Simulation summary

rigid-ion Morse (force field) gives monoclinic SnGeSi2O8 in #6 (-1% biaxial strain in the (010) plane) an energy difference ΔE with respect to the unstrained lattice of 2.843 meV atom⁻¹ and a ⟨σ∥⟩ (tension positive) of -4.895 GPa.
PET-OMAD-S (machine-learned potential) gives Ta2MoRu3Si3 in Amm2 a ΔEf of -0.61 eV per atom.
LDA predicts that cubic ReTe2 in #205 (remark: doubtful) has a density of states within about 0.4 eV of the Fermi energy of 0.975 states/eV per atom.
r2SCAN predicts that orthorhombic PtSi in Pnma has a cell volume per atom of 15.1 Å³ per atom. Experiment gives PtSi (Pnma) a volume of 14.79 Å³/atom (diffraction).
rSCAN gives SnGeS3Se in P1 (+1.5% biaxial strain in the (001) plane) a theoretical E_gap of 2.35 eV.
GFN1-xTB (tight binding) predicts that orthorhombic AlB3As4 in #44 (remark: doubtful: it relaxed to a cell whose proportions differ from the given one's by over 8%) has a cell volume per atom of 16.7 Å³ per atom.
PBE+U gives monoclinic VAsO5 in #14 a cell volume per atom of 13.9 Å³ per atom. Measurements on it find a volume of 11.92 Å³/atom (298 K, diffraction).
PBE0@PBE gives Ca2HfSnO6 in Fm-3m (on the lattice of Sr2HfSnO6) a theoretical smallest direct gap of 5.626 eV.
PBEsol predicts that anatase-type SnO2 (-3% uniaxial strain along [110]) has an a-axis lattice constant of 3.987 Å, a cell length c of 10.35 Å, a density ρ of 6.088 g/cm^3, an average nearest-neighbor distance ⟨dNN⟩ of 2.055 Å, a smallest first-neighbour distance of tin of 2.055 Å and a maximum first-shell bond length around tin of 2.090 Å. When unstrained SnO2 (cassiterite, P42/mnm) is measured, the density is 6.9 g/cm³ (specific gravity).
TASK gives rutile TiO2 (at 6 GPa) a theoretical smallest direct gap of 2.570 eV. In the lab, TiO2 (rutile, P42/mnm) at ambient pressure shows a smallest direct gap of 3.2 eV.
PBE+D4 predicts that a two-dimensional crystal of ZnIn2S4 (+2.4% biaxial strain in its plane) (remark: doubtful) has an E_vac − EF of 4.51 eV.
rVV10 gives trigonal TiCl2 in #164 an a-axis lattice constant of 3.332 Å, a cell length c of 6.213 Å, a density ρ of 3.302 g/cm^3 and an average nearest-neighbor distance ⟨dNN⟩ of 2.496 Å. As measured, it has a = 3.561, c = 5.875 Å and a density of 3.13 g/cm³ (C6).
r2SCAN predicts that 10H-SiC in P3m1 (at 10 GPa) has an a-axis lattice constant of 3.036 Å, a cell length c of 24.83 Å, a density ρ of 3.358 g/cm^3, an average nearest-neighbor distance ⟨dNN⟩ of 1.859 Å, a smallest first-neighbour distance of silicon of 1.858 Å and a maximum first-shell bond length around silicon of 1.868 Å. Experiment gives SiC (10H, P3m1) at ambient pressure a = 3.08, c = 25.18 Å. Experiment gives SiC (alpha, wurtzite, P63mc) at ambient pressure a density of 3.21 g/cm³ (300 K).
PET-OMat-S (machine-learned potential) predicts that BaCrSTe in Pmm2 (remark: without LO-TO splitting) has an ω_max(Γ) of 315 1/cm.
PBE gives LiNb2AgO6 in R32 (+2% uniaxial strain along [0001]) a cell volume per atom of 11.9 Å³ per atom.
PET-OMAD-S (machine-learned potential) gives rhombohedral SnGe2Pb2 in #160 a cell volume per atom of 32.2 Å³ per atom.